According to PET-OMAD-S+D3(BJ) (machine-learned potential), wurtzite InP [P63mc] has an incompressibility of 70 GPa. Experiment gives InP (F-43m) a bulk modulus of 71 GPa (from measured elastic constants).